Simulation summary

BiSbSe2Te (R3m), sheet, 1 layer / r2SCAN+D3(BJ) (remark: doubtful: it includes the strain energy of another functional's geometry) / E_f: -0.2 eV per atom
InGa₃Al₂P₆ (Pmm2, no. 25), In_Ga× (site 2 of 2), 24-atom cell / HSE06@PBE / computed largest eigenvalue gap in the neighborhood of the Fermi level: 2.125 eV / computed E_gap (HOMO-LUMO): 2.125 eV
InCu₃O₂ (R3̄m, no. 166) / SevenNet-0 (machine-learned potential) (remark: doubtful: it relaxed to a cell whose proportions differ from the given one's by over 8%; without LO-TO splitting) / top zone-centre optical mode: 571 1/cm
L10 NiCu (P4/mmm) / PBE (remark: doubtful: it includes the strain energy of another functional's geometry) / E_f: 0.1 eV per atom
germanium (Ia3̄, no. 206) / PBEsol / density of electronic states g(E) within roughly 0.2 eV on either side of the Fermi level: 0.205 states/eV per atom
ordered KBa₁.₅Sr₁.₅ (R3m, no. 160), (112̄0) surface plane, 3.5 Å film / PBE / electron work function: 2.3 eV
LiNbO2 (P63/mmc), neutral Nb vacancy, 32-atom cell / LDA (remark: doubtful) / net spin magnetization integrated over the cell: 0.117 μ_B / highest spin magnetic moment among all atomic sites: 0.014 μ_B
InAlN2 (P3m1), neutral Al-on-In antisite, 36-atom cell / PBE / mean radial displacement of the defect's first coordination shell (positive outward): -0.200 angstrom / maximum displacement of a host atom from its unrelaxed position: 0.220 angstrom
RuFe₂Ni (P4/mmm, no. 123), (110) surface plane, 8.4 Å film / PBEsol / electron work function: 4.6 eV
PbMgSeTe (R3m), (11-20) surface, 8.5 Å film / HSE06 / computed min. direct gap: 2.388 eV
Si₂CGe (Pmn2₁, no. 31), (110) surface plane, 9.2 Å film / revPBE (remark: doubtful: it includes the strain energy of another functional's geometry) / surface formation energy: 1.2 J/m2
InGa₂As₃ (Cm, no. 8), Te_As (next to 4 Ga), under +0.8% of biaxial strain in the (10-10) plane ({211} on the underlying cubic axes), 1 in 12 / PBEsol (remark: doubtful) / ΔE_sub: 0.4 eV
Fe2Co3Ga (P4/mmm), (110) surface, 6.0 Å film / PBEsol / mean nearest-neighbour (NN) spacing: 2.390 angstrom / extent of the slab's atomic coordinates along the surface normal: 4.566 angstrom / smallest interatomic separation: 2.359 angstrom
In3AlB2P3Sb3 (P31m) / PBEsol / cell volume per atom: 23 Å³/atom
YTaGa₆ (I4mm, no. 107), (100) surface plane, 8.0 Å film / PBE (remark: doubtful: the cells may differ in a second way, such as a distortion that only some of them made, so their differences needn't come from the stated change) / density of electronic states g(E) within roughly 0.2 eV on either side of the Fermi level: 0.428 states/eV per atom
ordered In₁.₅Ga₀.₅O₃ (R3, no. 146), V_In× (site 2 of 3), 40-atom cell, from the pure elements / WC (remark: doubtful: it includes the strain energy of another functional's geometry) / E_f: 8.7 eV
TiNbC₂ (P4/mmm, no. 123), V_Nb×, 32-atom cell / PBEsol / density of electronic states g(E) within roughly 0.4 eV on either side of the Fermi level: 0.301 states/eV per atom
YScInN3 (I4mm), (110) surface, 4.7 Å film / PBE / EA: 3.1 eV
TiCoCuAl (Pmm2), (110) surface, 8.7 Å film / LDA / density of electronic states g(E) within roughly 0.2 eV on either side of the Fermi level: 1.011 states/eV per atom
InF3 (R-3c) / PBE / cell volume per atom: 16 Å³/atom; vs expt.: volume = 15.19 Å³/atom (diffraction)
VTaSe₄ (P6̄m2, no. 187), Sb_Se (next to 3 V), under -0.8% of biaxial strain in the (0001) plane, 25% Sb / PBE+D3(BJ) / density of electronic states g(E) within roughly 0.4 eV on either side of the Fermi level: 0.727 states/eV per atom / spin polarization near the Fermi level: 9.47 % / net spin magnetization integrated over the cell: 1.047 μ_B / highest spin magnetic moment among all atomic sites: 1.007 μ_B
ordered InSb₀.₇₅As₀.₂₅ (P4̄3m, no. 215) / PBE / unit-cell parameter a: 6.528 angstrom
CuPt-ordered InGaSb2 (R3m), Sn substituting for In, 1 in 7 / PET-OMat-S (machine-learned potential) / ΔE_sub: 0.3 eV
nickel (I4/mmm, no. 139), Zn_Ni, under +1.5% of biaxial strain in the (001) plane, 3.7% Zn / PBE / unit-cell parameter a: 2.525 angstrom / c lattice constant: 3.472 angstrom / mean dopant-site bond length (CN = 12): 2.516 angstrom / lattice volume change on a per-atom basis: 0.560 %